First-principles data

PBEsol gives AgNO3 (R-3c) an average DOS within approximately ±0.2 eV of the Fermi level of 1.047 states/eV per atom. r2SCAN+rVV10 gives tetragonal SnGeO2 (No. 129) a CBM effective mass of 0.26 m_e. PBEsol predicts that SiC (P63/mmc) has a mean atomic volume of 8.5 Å3/atom. Experiment gives SiC (R3m) a volume of 10.33 Å³/atom (diffraction). PBEsol predicts that monoclinic Sn2Pt2S7Se (No. 8) has a CBM effective mass of 0.43 m_e. LDA predicts that rock-salt InAs (Fm-3m) (+0.8% biaxial strain in the (111) plane) has an average DOS within approximately ±0.2 eV of the Fermi level of 0.539 states/eV per atom, an average Fermi velocity of 8.855 10⁵ m/s, a strain energy per atom of 0.975 meV/atom and an average in-plane stress (tensile positive) of 0.833 GPa. PET-MAD-S 1.6 (machine-learned potential) predicts that rhombohedral Sc2Al2BN5 (No. 160) has a mean atomic volume of 11.2 Å3/atom. PBEsol predicts that rhombohedral Co2Ni2Ag (No. 166) has a total magnetic moment per atom of 0.92 Bohr magnetons per atom. MACE-MPA-0 (machine-learned potential) gives orthorhombic SnHgSeTe (No. 25) (-1% uniaxial strain along [001]) a mean atomic volume of 30.7 Å3/atom. GW (G₀W₀@PBE) gives zinc-blende magnesium oxide a theoretical min. direct gap of 5.775 eV. As measured, MgO (rock-salt, Fm-3m) has a band gap of 7.8 eV (approximate). PBE predicts that orthorhombic NiCu3 (No. 47) has a ρ of 8.936 g/cm³, a mean NN distance of 2.523 Å, a lattice parameter a of 2.551 Å, a lattice parameter b of 3.561 Å, a c-axis length of 5.100 Å and an average distance from the Ni site to its 12 nearest neighbors of 2.533 Å. PBEsol gives monoclinic AlB3N3P (No. 8) (+3% biaxial strain in the (001) plane) (remark: doubtful) a direction-averaged hole mass mh (harmonic mean) of 0.418 m_e. LDA predicts that a sheet of ZnGeCl6 (remark: doubtful) has a direction-averaged hole mass mh (harmonic mean) of 1.893 m_e. PBE predicts that fluorite-type CrO2 (Fm-3m) has a theoretical band gap of 0.52 eV. r²SCAN predicts that monoclinic Ge3SiO8 (No. 5) (+2% biaxial strain in the (001) plane) has a CBM effective mass of 0.50 m_e. r2SCAN+D3(BJ) gives trigonal Tl4Ga4SSe7 (No. 156) a mean atomic volume of 27.2 Å3/atom. PBEsol gives a sheet of In6TeSe3S2 (remark: doubtful) an E_vac − E_CBM of 4.48 eV. GW (G₀W₀@PBE) gives Ge2SbAsTe5 (P3m1) (remark: doubtful: the step to a band edge, which was taken from another method's bands, may not hold here) a theoretical band gap of 0.21 eV. SevenNet-l3i5 (machine-learned potential) predicts that orthorhombic AgInSnO4 (No. 26) has a formation energy from the elements of -1.23 eV per atom. PBEsol gives orthorhombic YGa2N3 (No. 71) (remark: doubtful: it includes the strain energy of another functional's geometry) a formation energy from the elements of -0.66 eV per atom. PBEsol predicts that monoclinic aluminum tantalate (No. 12) (-3.6% biaxial strain in the (001) plane, other dimensions held) has a theoretical min. direct gap of 4.476 eV. MACE-MPA-0 (machine-learned potential) gives orthorhombic Mg10AlAs (No. 38) an arithmetic mean of the Voigt and Reuss shear moduli of 10.06 GPa and a Hill Young's modulus EH of 28.02 GPa. PBEsol predicts that orthorhombic lithium metaplumbate (No. 36) has a ρ of 5.967 g/cm³, a mean NN distance of 1.971 Å, a lattice parameter a of 10.25 Å, a lattice parameter b of 5.632 Å, a c-axis length of 5.189 Å and an average distance from the Pb site to its 4 nearest neighbors of 2.094 Å. PET-OMAD-S (machine-learned potential) predicts that tetragonal CoIn3 (No. 136) (-0.75% biaxial strain in the (001) plane) has a strain energy per atom of 0.834 meV/atom and an average in-plane stress (tensile positive) of -0.896 GPa. PBE gives kappa-alumina (+3% shear strain between [001] and [010]) a CBM effective mass of 0.37 m_e. SevenNet-l3i5 (machine-learned potential) predicts that monoclinic Ge2Sc2STe4 (No. 8) has a formation energy from the elements of -0.73 eV per atom. PBEsol predicts that monoclinic Ni2GeSi (No. 11) (-0.8% biaxial strain in the (100) plane) has a mean atomic volume of 12.4 Å3/atom. PET-MAD-S 1.6 (machine-learned potential) predicts that tetragonal PbSiC2 (No. 122) (on the lattice of SnSiC2) has a B0 of 213 GPa. r²SCAN predicts that CrFeBAs (Pmn21) (remark: doubtful: it includes the strain energy of another functional's geometry) has a formation energy from the elements of 0.17 eV per atom. LDA predicts that NiMgZn2 (P4/mmm) (on the lattice of NiHgZn2) (remark: doubtful) has an average Fermi velocity of 5.707 10⁵ m/s. revPBE+D3(BJ) gives GeSi2N4 (P21/m) a CBM effective mass of 0.44 m_e. WC predicts that tetragonal Pb2SeS (No. 123) (+2.4% uniaxial strain along [001], other dimensions held) has a theoretical min. direct gap of 0.406 eV. As measured, unstrained PbS0.5Se0.5 (alloy, Fm-3m) has a band gap of 0.33 eV (300 K). PBE gives HfZrO4 (C2/m) a theoretical band gap of 4.11 eV.